DFT results

Al1 In1 P2 in #115, Cd$_{\mathrm{Al}}$, 1/8 substitution by PBE+D3(BJ) → calculated widest DOS gap near the Fermi level E$_{F}$ 1.633 eV, calculated occupied-unoccupied gap 0.000 eV; vs measured: Al0.5In0.5P (alloy, F-43m): smallest direct gap = 2.69 eV (film, 5 K)
Pb3 S2 Se1 in #71, neutral Pb$_{\mathrm{Se}}$, 30-atom supercell, elemental reference states by PW91 (remark: doubtful: it includes the strain energy of another functional's geometry) → formation energy 3.13 eV
SnSiO4 in C2 by DFT-PBE → mean atomic volume 18.3 Å3/atom
rock-salt lithium hydride by PET-OMat-S (machine-learned potential) → mean atomic volume 8.0 Å3/atom; vs measured: volume = 8.45 Å³/atom (diffraction)
MoAl2 in Cmmm, (010) surface, 6.1 Å film by DFT (LDA) (remark: doubtful: it includes the strain energy of another functional's geometry) → specific surface energy 2.18 J/m2
As1 Mo1 Si1 in #129, Al$_{\mathrm{Si}}$, 1/8 substitution by DFT (r2SCAN) → a-axis lattice constant 3.471 Å, lattice parameter c 7.697 Å, average of the 8 shortest interatomic distances from the doping site 2.566 Å, per-atom volume change ΔV/V$_{0}$ 0.414 %
Au1 H4 Li3 O4 in #8, two-dimensional structure, 1-layer by DFT (LDA) (remark: doubtful: it includes the strain energy of another functional's geometry) → heat of formation -1.31 eV atom⁻¹
berndtite (tin(IV) sulfide) in #164, two-dimensional structure, 3L by HSE06@PBE → calculated minimum direct energy gap 2.538 eV; vs measured: bulk SnS2 (CdI2 type (C6), P-3m1): smallest direct gap = 2.88 eV (direct transition, optical absorption)